Computed values

crystal, symmetry, system, method, calculated VBM–CBM gap [eV], lab value
Ca3SiO, Imma, +1% biaxial strain in the (001) plane, r2SCAN, 0.28, "unstrained Ca3SiO (Imma): band gap 0.87 eV (powder, diffuse reflectance)"
RbNbO3, R3m, on the lattice of KNbO3, HSE06, 3.65, -
Pt3Rh, Pmmm, -, PBEsol, 0.00, -
Zn2MgSrF8, Cmmm, "biaxial ε_∥ = +1.6%, (001) plane", B1WC, 6.71, -
W2Nb2O11, R-3m, -, HSE06+D3, 3.72, -
CsRbGeCl4, I4mm, +1% uniaxial strain along [110], r2SCAN, 1.76, -
cubic perovskite LAO, -, -, PBE0, 5.60, "LaAlO3 (perovskite, R-3c): band gap 5.6 eV"
Ga3As2Sb, Cm, -, HSE12, 0.65, -
TaAlPt4, F-43m, -, mBEEF, 0.00, -
Al3NAs2, I-4m2, -, PBEsol, 0.24, -
Zn3Ca2STe4, R3m, -, r2SCAN-L, 1.50, -
Cr2V, C2/m, -, HSE06, 0.00, -
CuSc2La, P4mm, using the LaY2Cu cell parameters, LDA, 0.00, -
CuYP, P-6m2, -, HSE06, 0.00, -
CuAuCo, P3m1, "biaxially strained by +3% in the (11-20) plane, cell otherwise fixed", LDA, 0.00, -
Sn2NiRuV2, I-42d, -, r2SCAN+rVV10, 0.29, -
Ru2RhAl3, Cmmm, -, HISS, 0.00, -
SrMgAgBi, F-43m, -, HSE12s, 0.00, -
NiCu, I41/amd, on the lattice of AuCu, MS1, 0.00, -
CdLiKSe2, P3m1, -, PBEsol, 1.03, -
MoBr6, R-3, at 8 gigapascals, HSE06, 0.18, -
cubic antiperovskite Ca3GeO, Pm-3m, -, SG4, 0.00, "Ca3GeO (Imma): optical gap 0.8 eV (from a Tauc plot for a direct gap, at room temperature, by diffuse reflectance, on a pressed powder)"
Mo2WTaN4, Amm2, -, HSEsol+SOC, 0.00, -
SrBa2B2O6, C2/m, -, HSE06, 5.34, -
AlAgSiSe4, I-4, uniaxial [001] strain of +2%, HSE06, 2.89, -
Al2STeSe, Cc, -, GW (G₀W₀@HSE06), 3.85, -
Ni4RuTa, F-43m, -, LDA, 0.00, -
Li3BrICl, Cc, "biaxial ε_∥ = +0.75%, (100) plane", r2SCANh, 5.65, -
Hf2Ti2CN3, Imm2, using the Ti2Nb2CN3 cell parameters, r2SCAN, 0.00, -
TlLuSe2, R-3m, -, PBEsol, 0.81, -
AgYSSe, R3m, -, r2SCAN, 2.13, -
silica, P21, -, HSE06, 7.40, SiO2 (phase not stated): band gap 9.2 eV